DFT results

r²SCAN run on cubic aluminium vanadate in F4̄3m, cubic, -1% equibiaxial strain in (001) finished: V/N = 20.8 Å³/atom
PBEsol run on AgAl in Pmma finished: V/N = 16.1 Å³/atom; vs experiment: AgAl (R-3m): volume = 17.18 Å³/atom (diffraction)
HSE06 run on rhombohedral SnGe₆Si in R3m, rhombohedral finished: V/N = 24.0 Å³/atom
HSE06 run on tetragonal NaAlPo₂ in I4/mcm, tetragonal finished: calculated bandgap = 1.44 eV
PBEsol run on trigonal Ba₃STe₂ in P3̄m1, trigonal finished: incompressibility = 36 GPa
HSE06 run on tetragonal tricalcium aluminate in I4/mmm, tetragonal finished: calculated bandgap = 4.21 eV
SOGGA run on monoclinic Zr₄Mo in C2/m, monoclinic finished: average DOS within approximately ±0.2 eV of the Fermi level = 1.146 states/eV per atom
mBEEF run on Mo2SnC in P-6m2 finished: average DOS within approximately ±0.2 eV of the Fermi level = 0.718 states/eV per atom, average Fermi velocity = 4.569 10⁵ m/s
r²SCAN run on orthorhombic BaCaCdAg in Amm2, orthorhombic finished: E_f = -0.27 eV atom⁻¹
r2SCAN+D3(BJ) run on cubic silver tantalate (remark: without LO-TO splitting) finished: maximum zone-center phonon frequency (no LO-TO splitting) = 565 cm-1
SevenNet-l3i5+D3(BJ) (machine-learned potential) run on rhombohedral ScZn₃InO₆ in R3m, rhombohedral finished: E_f = -1.94 eV atom⁻¹
SOGGA11 run on tetragonal SrMgO₂ in I4₁/amd, tetragonal finished: calculated minimum direct band gap = 3.354 eV